DFT results

Q: What does DFT-HSE06 give for cubic ScCu4Cd (F-43m, No. 216) (under biaxial strain of +2.4% in the (110) plane)?
A: The volume is 15.2 Å³/atom.

Task: estimate the DFT-PBEsol result for fergusonite LuNbO4.
Answer: volume 11.7 Å³/atom

Task: estimate the DFT-r2SCAN result for tetragonal ordered Sr0.5Ca0.5O (P4/mmm, No. 123).
Answer: volume 15.7 Å³/atom

Task: estimate the DFT-r2SCAN result for CsRbLi2HfSe4 (P2).
Answer: volume 31.2 Å³/atom

Task: estimate the rVV10 result for rhombohedral SnZn4Se4Te (R3m, No. 160).
Answer: volume 27.1 Å³/atom

Task: estimate the SevenNet-0 (machine-learned potential) result for hexagonal ZnS (P6_3mc, No. 186) (under biaxial strain of +1% in the (0001) plane).
Answer: volume 20.5 Å³/atom
Measurements on unstrained ZnS (16-layer polytype, P63mc) find a volume of 19.78 Å³/atom (diffraction).

Task: estimate the DFT (LDA) result for CaWO4 (I41/a).
Answer: volume 12.2 Å³/atom
When it is measured, the volume is 13.04 Å³/atom (298 K, diffraction).

Task: estimate the DFT-HSE06 result for hexagonal SrHgSn (P6_3mc, No. 186).
Answer: volume 29.1 Å³/atom

Task: estimate the HISS result for cubic ZrIrCoAl (F-43m, No. 216) (under biaxial strain of +2.4% in the (001) plane).
Answer: volume 15.5 Å³/atom

Q: What does r²SCAN+D3(BJ) give for tetragonal KNaCdSe2 (I-4m2, No. 119)?
A: The volume is 27.4 Å³/atom.

Q: What does DFT-PBEsol give for trigonal Ga2AlPAs2 (P3m1, No. 156)?
A: The volume is 21.9 Å³/atom.

Task: estimate the DFT-PBEsol result for tetragonal ordered CaS0.75Se0.25 (P4/mmm, No. 123) (under 1.5 GPa).
Answer: volume 22.5 Å³/atom

Task: estimate the DFT-r2SCAN result for orthorhombic CoNiCuIn (Pmmm, No. 47).
Answer: volume 13.3 Å³/atom

Task: estimate the SOGGA11 result for cubic inverse perovskite Ca3GeO (under 4 GPa).
Answer: volume 21.0 Å³/atom
In the lab, Ca3GeO (Pm-3m) at ambient pressure shows a volume of 21.14 Å³/atom (diffraction).

Q: What does DFT-PBEsol give for MoSiN2 (P3m1)?
A: The volume is 10.3 Å³/atom.

Task: estimate the DFT-r2SCAN result for RbScTe2 (P63/mmc) (-0.8% biaxial strain in the (0001) plane).
Answer: volume 33.9 Å³/atom

Q: What does AM05 give for tetragonal Ga2Al (P4/mmm, No. 123)?
A: The volume is 17.6 Å³/atom.

Task: estimate the MS-PBEl result for orthorhombic CdP2.
Answer: volume 23.7 Å³/atom
When it is measured, the volume is 23.07 Å³/atom (diffraction).

Task: estimate the GFN1-xTB (tight binding) result for SnSiGe2 (P-4m2).
Answer: volume 25.2 Å³/atom

Task: estimate the MACE-MPA-0 (machine-learned potential) result for orthorhombic TiTaNi2Si2 (Amm2, No. 38) (remark: doubtful: it relaxed to a cell whose proportions differ from the given one's by over 8%).
Answer: volume 13.6 Å³/atom

Q: What does rev-vdW-DF2 give for trigonal ordered Ge0.5Sn0.5S1.5Te0.5 (P3m1, No. 156) (under biaxial strain of -1.5% in the (0001) plane)?
A: The volume is 22.9 Å³/atom.

Q: What does rev-vdW-DF2 give for cubic W2Rh (Fd-3m, No. 227)?
A: The volume is 16.0 Å³/atom.

Q: What does PET-OMAD-S (machine-learned potential) give for cubic Nb6PtAu (Pm-3, No. 200)?
A: The volume is 17.1 Å³/atom.

Q: What does PET-OMat-S (machine-learned potential) give for rhombohedral SrCoF6 (R-3m, No. 166)?
A: The volume is 12.8 Å³/atom.